Computed values

A (100) film of CuGaIrZn (thickness ~10 Å, Ag replacing the outermost Cu atoms) was studied in HSEsol, where its calculated band gap equals 0.0 eV. the monoclinic AgCaLaTe₃(010) surface (No. 11) (thickness t = 4.3 Å) was studied in TASK, where its calculated smallest direct gap equals 2.726 eV. Within r2SCAN, IrPdPtAgO6 (R3) is found to have a density of 9.903 g/cm³, a mean distance to the nearest neighbour of 2.031 Å, a lattice constant a of 5.349 Å, a lattice constant c of 14.16 Å, a mean distance from Pt to its 6 nearest neighbours of 2.096 Å and a mean distance from Pd to its 6 nearest neighbours of 2.094 Å. Within PET-OMAD-S+D3(BJ) (machine-learned potential), rhombohedral BiSiTe₃ (No. 148) is found to have a lowest optical phonon at the zone centre (negative if imaginary) of 35.38 cm⁻¹. monoclinic AlO₄V (No. 12) was studied in r2SCAN, where its shortest distance between two atoms equals 1.650 Å. Within SCAN+rVV10, a neutral Sn-on-Te antisite in AgSn2TeSe3 (R-3m) (28-atom cell) is found to have a density of states within about 0.4 eV of the Fermi level of 0.307 states/eV per atom. Within r2SCAN, a substitutional Zr impurity at the Sc site (site 2 of 2) in orthorhombic AlN₃Sc₂ (No. 59) (1 of 16 replaced) is found to have a substitution energy of 0.5 eV. Neutral antisite Ga on the Mn sublattice in orthorhombic AlGaMnO₄ (No. 63) (28-atom host supercell) was studied in r²SCAN+rVV10 (remark: not the ground state; doubtful: the moment doesn't fit the electron count, so bands are partly filled on this k-mesh), where its net spin moment of the cell equals 15 μB and its largest spin moment on one atom equals 4.398 μB. In experiments on CuO4W (P-1), the optical gap is 2.3 eV (from a fit that assumes an indirect gap, at room temperature, by optical absorption, on a single crystal). Within HSE06, a substitutional Re impurity at the Cu site in triclinic CuO₄W (No. 2) (1 of 4 replaced) (remark: not the ground state; doubtful) is found to have a calculated widest gap near the Fermi level of 0.960 eV. Within PBEsol, the cubic In₂OTi₆(111) surface (No. 225) (thickness t = 4.8 Å) is found to have a surface energy of 2.0 J/m2. Within MACE-MPA-0+D3(BJ) (machine-learned potential), the cubic S₂Zr(001) surface (No. 227) (thickness t = 12.9 Å) is found to have a surface energy of 0.6 J/m2. The (11-20) surface of SrZn2P2 (P-3m1) (8.1 Å film) was studied in PBEsol, where its electron affinity equals 2.7 eV. Experiment gives undoped CuInS2 (chalcopyrite, I-42d) a band gap of 1.55 eV (single crystal, 4.2 K, photoluminescence). Within HSE06, Ta substituting for In in CuAu-ordered CuInS2 (P-4m2) (1 in 8) is found to have a calculated widest gap near the Fermi level of 1.163 eV and a calculated gap between filled and empty levels of 0.425 eV. Within r²SCAN+SOC, the (001) surface of BaCuSi (P213) (9.8 Å film) is found to have a work function of 2.8 eV. the tetragonal GeScTe(100) surface (No. 129) (thickness t = 17.2 Å) was studied in HSE06, where its density of states within about 0.2 eV of the Fermi level equals 0.362 states/eV per atom. Within r2SCAN, the orthorhombic F₃Tl(010) surface (No. 62) (thickness t = 10.6 Å) is found to have a mean distance to the nearest neighbour of 2.196 Å, a distance between the film's outermost nuclei of 9.581 Å and a shortest distance between two atoms of 2.157 Å. A substitutional Sn impurity at the Al site in orthorhombic Al₂Se₄Sr (No. 66) (1 of 16 replaced) was studied in SOGGA, where its net spin moment of the cell equals 1 μB and its largest spin moment on one atom equals 0.190 μB. Measurements on BaO (Fm-3m) find a shear modulus of 35.4 GPa, a C11 of 125.7 GPa (single crystal, 293 K, ultrasonic), a C12 of 48.1 GPa (single crystal, 293 K, ultrasonic), a C44 of 34 GPa (single crystal, single-crystal ultrasonics) and a Poisson's ratio of 0.297 (rock salt, 298 K, adiabatic, Hill average of single-crystal constants, ultrasonic pulse). rock-salt BaO (No. 225) was studied in r2SCAN, where its shear modulus (Hill average) equals 37.27 GPa, its Young's modulus (Hill average) equals 96.07 GPa, its elastic constant C11 equals 131.6 GPa, its elastic constant C12 equals 48.03 GPa, its elastic constant C44 equals 34.53 GPa and its Poisson's ratio (Hill average) equals 0.289. AgZnVO4 (I-4) was studied in HSE06, where its calculated smallest direct gap equals 4.114 eV. Within r²SCAN0, a substitutional S impurity at the O site (site 1 of 3) in monoclinic MnO₃Sc (No. 14) (1 of 24 replaced) (remark: not the ground state) is found to have a calculated widest gap near the Fermi level of 3.276 eV, a calculated gap between filled and empty levels of 3.276 eV, a net spin moment of the cell of 32 μB and a largest spin moment on one atom of 3.844 μB. Sr4CaB3PN5 (P4/mmm) (close pair) was studied in SevenNet-0 (machine-learned potential) (remark: doubtful: the cells may differ in a second way, such as a distortion that only some of them made, so their differences needn't come from the stated change), where its interaction energy of the pair (negative for attraction) equals 1.753 eV. Lu substituting for Sn in cubic BaSnO3 (Pm-3m) (1 in 8) was studied in r2SCAN (remark: doubtful), where its net spin moment of the cell equals 0.325 μB and its largest spin moment on one atom equals 0.028 μB. A neutral N vacancy (site 5 of 5) in In4AlN5 (Cm) (30-atom cell, from the pure elements) was studied in rev-vdW-DF2 (remark: doubtful: it includes the strain energy of another functional's geometry), where its defect formation energy equals 2.2 eV. Within r2SCAN, tetragonal Ca₂LiNSe (No. 123) is found to have a calculated widest gap near the Fermi level of 1.143 eV and a calculated gap between filled and empty levels of 1.143 eV. Within r2SCAN, the (100) surface of Fe4CoPt3 (I4/mmm) (5.6 Å film) is found to have a calculated band gap of 0.0 eV. A substitutional S impurity at the O site in rhombohedral B₂O₆RaSn (No. 148) (1 of 18 replaced) was studied in rMS-RPBEl (remark: doubtful: it includes the strain energy of another functional's geometry), where its substitution energy equals 3.2 eV. Within r2SCAN, rhombohedral Mg₅Zn (No. 155) is found to have a density of states within about 0.2 eV of the Fermi level of 0.319 states/eV per atom. Within PBEsol, a substitutional Mn impurity at the Rh site in tetragonal PtRhTiZn (No. 119) (x_Mn = 20%) is found to have a density of states within about 0.4 eV of the Fermi level of 0.461 states/eV per atom, a spin polarisation near the Fermi level of -19.28 %, a net spin moment of the cell of 1.943 μB and a largest spin moment on one atom of 2.428 μB. A substitutional In impurity at the Zn site (6-fold site) in hexagonal ScZn₂ (No. 194) (1 of 24 replaced) was studied in HSE06, where its substitution energy equals 0.0 eV. A neutral O monovacancy (site 1 of 6) in orthorhombic NbO₁₀Ta₂V (No. 38) (vs. pure elements, 28 atoms/cell) was studied in HSE06, where its defect formation energy equals 3.1 eV. Within r2SCAN, the tetragonal OPdSc₃(100) surface (No. 140) (thickness t = 6.0 Å) is found to have a work function of 2.8 eV. A substitutional Bi impurity at the W site (5-fold site) in α-La₂O₉W₂ (1 of 4 replaced) was studied in HSE06, where its calculated widest gap near the Fermi level equals 2.187 eV, its calculated gap between filled and empty levels equals 2.187 eV, its net spin moment of the cell equals 1 μB and its largest spin moment on one atom equals 0.626 μB.